{"formula": "pyrochlore Lu2V2O7", "sg": "Fd-3m", "case": "transition: Curie", "measured": "Curie-Weiss temperature = 97.4 K (from the high-temperature magnetic susceptibility, on a powder)", "xc": "r2SCAN+U fit to orders", "mean-field Curie temperature from energy mapping [K]": 86, "Curie-Weiss temperature from energy mapping [K]": 86, "magnon bandwidth from energy mapping [meV]": 59, "spin-wave stiffness D from energy mapping [meV Å²]": 103}
{"formula": "Sr2CrOsO6", "sg": "R-3", "case": "transition: Curie", "xc": "r2SCAN+U fit to orders", "mean-field Curie temperature from energy mapping [K]": 827, "Curie-Weiss temperature from energy mapping [K]": -1203, "magnon bandwidth from energy mapping [meV]": 167}